Benchmark for Ba16Nb5N19 (P-1)

Volume: experiment: 20.94 Å³/atom (diffraction) | calculated: r²SCAN 21.16 Å³/atom